Simulation summary

In experiments on unstrained AgGaO2 (Pna21), the volume is 13.59 Å³/atom (293 K, diffraction). Within PET-OMAD-S (machine-learned potential), α-silver gallate (#166) (-1% equibiaxial strain in (0001)) is found to have a volume per atom of 12 Å^3/atom. Mg2HfO4 (C2/m) was studied in SevenNet-l3i5+D3(BJ) (machine-learned potential), where its volume per atom equals 13 Å^3/atom. F6InSbV (#143) was studied in MACE-MPA-0 (machine-learned potential), where its volume per atom equals 20 Å^3/atom. Au2CrO2 (#164) (-0.5% equibiaxial strain in (0001)) was studied in HISS, where its volume per atom equals 13 Å^3/atom. Au2HgScSi2 (#38) was studied in PET-MAD-S 1.6 (machine-learned potential), where its volume per atom equals 18 Å^3/atom. Within DFT-r2SCAN, 2H-CuO2Y (#194) (+0.8% equibiaxial strain in (10-10)) is found to have a volume per atom of 15 Å^3/atom. In experiments on unstrained AuSn (P63/mmc), the volume is 22.35 Å³/atom (diffraction). delta-AuSn (+1% [1-100] uniaxial strain) was studied in TM, where its volume per atom equals 22 Å^3/atom. As measured, unstrained OTi6 (P-31m) has a volume of 15.43 Å³/atom (diffraction). OTi6 (#162) (-2% equibiaxial strain in (11-20)) was studied in DFT-HSE06, where its volume per atom equals 15 Å^3/atom. AgAlLaSr (#216) was studied in MACE-MPA-0 (machine-learned potential), where its volume per atom equals 29 Å^3/atom. AsPS3 (#7) was studied in PET-OMAD-S+D3(BJ) (machine-learned potential) (remark: doubtful: it relaxed to a cell whose proportions differ from the given one's by over 8%), where its volume per atom equals 19 Å^3/atom. Within optB88-vdW, C2S2ScY3 (#156) is found to have a volume per atom of 18 Å^3/atom. CrF6Y (#148) (-1.5% equibiaxial strain in (0001)) was studied in DFT-HSE06, where its volume per atom equals 17 Å^3/atom. Within DFT-HSE06, CuNb3Ru4 (#139) (-1.2% equibiaxial strain in (001)) is found to have a volume per atom of 15 Å^3/atom. Within r2SCAN0, I6K2LaRb (#146) is found to have a volume per atom of 51 Å^3/atom. Cd2InNaS2Se2 (#42) was studied in PET-OMat-S+D3(BJ) (machine-learned potential), where its volume per atom equals 27 Å^3/atom. Within DFT-r2SCAN, CdPRb (#129) is found to have a volume per atom of 28 Å^3/atom.